First-principles data

GeC$_{5}$ in P3m1 / DFT-r2SCAN / cell volume per atom: 7.7 Å3/atom
NaBaP in P-62m / PBE+D3 (remark: doubtful: the cell isn't fully relaxed) / cell volume per atom: 28.4 Å3/atom; vs measured: volume 28.37 Å³/atom (diffraction)
TiZrMg$_{4}$O$_{8}$ in C2/m, neutral O$_{\mathrm{i}}$ center, 28-atom supercell, elemental reference states / DFT-PBEsol / ΔE$_{f}$: 1.19 eV
HfGeSe3S, sheet / DFT (LDA) / mean density of states in a window of roughly ±0.4 eV centred on E$_{F}$: 0.261 states/eV per atom
Al$_{2}$RuNi in P4/mmm / LDA (VWN) (remark: doubtful: it includes the strain energy of another functional's geometry) / enthalpy of mixing ΔH$_{mix}$ from the Pm$\bar{3}$m end members RuAl and NiAl: -70.08 meV/atom
Al$_{2}$GaPAs$_{2}$ in Imm2, (010) facet, d$_{slab}$ = 6.0 Å / HSE06@PBE / ionization potential: 5.77 eV
ordered ZnS$_{0.5}$Se$_{0.5}$ in P3m1 / PBE+D3(BJ) / calculated smallest valence-to-conduction band gap at the same k-point: 1.385 eV
PtSnTe$_{4}$ in P2/m, In$_{\mathrm{Sn}}$ center, substituted fraction x = 1/4 / PBE+D3(BJ) / lattice parameter along the a axis: 5.347 Å / cell parameter along the b axis: 4.142 Å / unit cell dimension c: 7.283 Å / mean distance between the dopant and its 6 nearest neighbours: 2.966 Å / change in average atomic volume: -0.299 %
In$_{3}$AlCd$_{2}$O$_{8}$ in R$\bar{3}$m / DFT-PBE / enthalpy of mixing ΔH$_{mix}$ from the Fd$\bar{3}$m end members CdIn$_{2}$O$_{4}$ and CdAl$_{2}$O$_{4}$: 28.68 meV/atom
NiPdGeSi in Pmn2$_{1}$, (100) facet, d$_{slab}$ = 6.8 Å / DFT-PBE / vacuum work function: 4.54 eV
MoTiN in I4$_{1}$md, (110) facet, d$_{slab}$ = 4.4 Å / DFT-PBEsol / E$_{surf}$: 2.98 J m⁻²
Ru$_{2}$YSi$_{2}$ in I4/mmm / DFT-PBE / mean density of states in a window of roughly ±0.2 eV centred on E$_{F}$: 0.503 states/eV per atom
Ti4Co4SbAs3 in P-43m / MACE-MPA-0+D3(BJ) (machine-learned potential) / enthalpy of formation: -0.77 eV per atom
boron nitride in P$\bar{6}$m2, with -3% equibiaxial strain applied parallel to (0001) / HSE06@PBE / calculated maximum bandgap in the neighbourhood of the Fermi energy: 5.790 eV / calculated occupied-unoccupied gap: 5.790 eV; vs measured: unstrained BN (P-6m2): optical gap 6.04 eV (deep-UV cryogenic micro-photoluminescence of the exciton)
Bi$_{3}$SbI$_{12}$ in R3 / DFT-HSE06 (remark: doubtful: it includes the strain energy of another functional's geometry) / enthalpy of mixing ΔH$_{mix}$ from the R$\bar{3}$ end members BiI$_{3}$ and SbI$_{3}$: 0.470 meV/atom
zinc-blende CdSe in F-43m / DFT-PBEsol / K$_{0}$: 52 GPa; vs measured: CdSe (wurtzite, P63mc): bulk modulus 53 GPa
Nb$_{2}$TaHf$_{2}$N$_{5}$ in Imm2 / DFT (LDA) / mean density of states in a window of roughly ±0.4 eV centred on E$_{F}$: 0.362 states/eV per atom
B2 RuHf, (110) facet, d$_{slab}$ = 9.2 Å / DFT-PBE / E$_{surf}$: 2.29 J m⁻²
quartz (silicon(IV) oxide) in P3$_{2}$21, (0001) facet, d$_{slab}$ = 9.1 Å / DFT (LDA) / ionization potential: 8.38 eV; vs measured: SiO2 (amorphous): ionisation energy 9.4 eV
GeP3 in R-3m / PET-MAD-S 1.6 (machine-learned potential) / cell volume per atom: 17.9 Å3/atom; vs measured: volume 17.81 Å³/atom (diffraction)
B1 zinc monoxide, (001) facet, d$_{slab}$ = 10.7 Å / DFT-PBE / ionization potential: 5.21 eV; vs measured: ZnO (P63mc): ionisation energy 7.92 eV
ZnReTaMg in F$\bar{4}$3m, Mo$_{\mathrm{Re}}$ center, substituted fraction x = 1/8 / PET-OMat-S (machine-learned potential) / substitution energy: 0.63 eV
Sn$_{2}$In$_{3}$ in C2/m / DFT-PBE / lowest Γ-point phonon frequency excluding acoustic modes (imaginary reported as negative): 27.03 cm^-1
Ta$_{3}$Hf$_{2}$C$_{5}$ in Immm, neutral Ta$_{\mathrm{Hf}}$ center, 30-atom supercell / DFT-PBEsol / average displacement of first-nearest-neighbor atoms away from the defect site: -0.032 Å / largest host-atom relaxation distance: 0.036 Å
monoclinic tungsten diphosphide, (100) facet, d$_{slab}$ = 14.8 Å / MACE-MPA-0 (machine-learned potential) / E$_{surf}$: 1.61 J m⁻²
body-centered cubic molybdenum, (001) facet, d$_{slab}$ = 11.0 Å / DFT-PBE (remark: doubtful: it includes the strain energy of another functional's geometry) / E$_{surf}$: 3.29 J m⁻²; vs measured: Mo (Im-3m): mean surface energy 1.96 J/m² (solid at melting point)
fcc lanthanum metal in Fm$\bar{3}$m, Li$_{\mathrm{La}}$ center, substituted fraction x = 1/27 / r2SCAN+SOC (remark: doubtful: it includes the strain energy of another functional's geometry) / substitution energy: 0.19 eV
AlIn$_{2}$Sb$_{3}$ in P3m1, neutral V$_{\mathrm{In}}$ center (site 2 of 2), 24-atom supercell / DFT-PBEsol / average displacement of first-nearest-neighbor atoms away from the defect site: -0.428 Å / largest host-atom relaxation distance: 0.458 Å
ordered Hf$_{0.75}$Zr$_{0.25}$O$_{2}$ in Pmm2, neutral V$_{\mathrm{Hf}}$ center (site 1 of 2), 24-atom supercell / optB86b-vdW / calculated maximum bandgap in the neighbourhood of the Fermi energy: 3.533 eV / calculated occupied-unoccupied gap: 0.000 eV
ordered W$_{0.5}$Mo$_{0.5}$Te$_{2}$ in C2/m / DFT-r2SCAN / calculated energy band gap: 0.90 eV
niobium monophosphide in I4$_{1}$md, (110) facet, d$_{slab}$ = 4.7 Å / PET-OMat-S (machine-learned potential) / E$_{surf}$: 1.95 J m⁻²
ordered InAs$_{0.6}$Sb$_{0.4}$ in R3m / DFT-PBEsol / lattice parameter along the a axis: 4.432 Å / unit cell dimension c: 54.27 Å